When monoclinic Ga₃Mg₂Pd₂ (C2/m) is calculated with MACE-MPA-0 (machine-learned potential), the volume is 17.5 Å³ per atom.
We ran MACE-MPA-0 (machine-learned potential) on Ca12SnSi3O4 (Pm) (remark: doubtful) and found that its volume is 22.0 Å³ per atom.
We ran r2SCAN meta-GGA on ZrCuSn (P63mc) and found that its volume is 18.8 Å³ per atom.
When tetragonal HfRh₂Y₂ (P4/mbm) is calculated with MACE-MPA-0 (machine-learned potential), the volume is 21.7 Å³ per atom.
We ran PET-MAD-S 1.6+D3(BJ) (machine-learned potential) on rhombohedral CuInS₂ (R3m) and found that its volume is 20.8 Å³ per atom. When CuInS2 (I-42d) is measured, the volume is 21.20 Å³/atom (diffraction).
When rhombohedral Cu₃KP₂Rb₂ (R3̄m) is calculated with PET-OMAD-S (machine-learned potential), the volume is 24.4 Å³ per atom.
We ran rev-vdW-DF2 on rhombohedral GeI₂La₂ (R3̄m) and found that its volume is 37.1 Å³ per atom. In experiments on GeI2La2 (R-3m), the volume is 37.51 Å³/atom (diffraction).
We ran DFT (PBEsol) on PbHfO3 (R-3c) and found that its volume is 13.8 Å³ per atom. As measured, PbHfO3 (Pbam) has a volume of 13.97 Å³/atom (diffraction).
When TaPd2Au (Fmmm) is calculated with SevenNet-0 (machine-learned potential), the volume is 16.3 Å³ per atom.
When rhombohedral Pt₃S₄SeTe (R3) is calculated with rVV10, the volume is 20.8 Å³ per atom.
We ran PET-MAD-S 1.6 (machine-learned potential) on Sc5SiSe3S (Cm) and found that its volume is 20.0 Å³ per atom.
When Mo2WPt6Cu2Ni (Amm2) is calculated with EAM (force field), the volume is 14.4 Å³ per atom.
When tetragonal CSi (P4₂/mnm) is calculated with N12, the volume is 10.5 Å³ per atom. Measurements on CSi (24-layer polytype, R3m) find a volume of 10.37 Å³/atom (diffraction).
We ran r2SCAN meta-GGA on tetragonal Co₂FePt (I4̄m2) and found that its volume is 12.4 Å³ per atom.
When Ni2CuAl5 (R3m) is calculated with EAM (force field) (remark: doubtful: it relaxed to a cell whose proportions differ from the given one's by over 8%), the volume is 14.8 Å³ per atom.
We ran HSE06 hybrid DFT on hexagonal CaGdMg₆ (P6̄m2) and found that its volume is 26.3 Å³ per atom.
When monoclinic Mo₅Ta₃Ti (Cm) is calculated with EAM (force field), the volume is 16.5 Å³ per atom.
We ran rVV10 on MnSnSe4 (P-1) (remark: doubtful: it relaxed to a cell whose proportions differ from the given one's by over 8%) and found that its volume is 24.0 Å³ per atom.
When monoclinic Au₃Hg₄Mg₂ (C2/m) is calculated with DFT (PBEsol), the volume is 19.2 Å³ per atom.
When hexagonal HfTe (P6̄m2) is calculated with PET-OMat-S (machine-learned potential), the volume is 23.6 Å³ per atom.
When tetragonal C₂CoNb (P4/mmm) is calculated with DFT (PBEsol), the volume is 9.7 Å³ per atom.
When YCuAl (P-62m) is calculated with DFT (PBEsol), the volume is 18.6 Å³ per atom.
When Pd2PtAl (P4/mmm) is calculated with MS1, the volume is 14.3 Å³ per atom.
We ran r²SCAN+D3(BJ)-ATM on orthorhombic AlHg₂KS₄ (I222) and found that its volume is 25.4 Å³ per atom.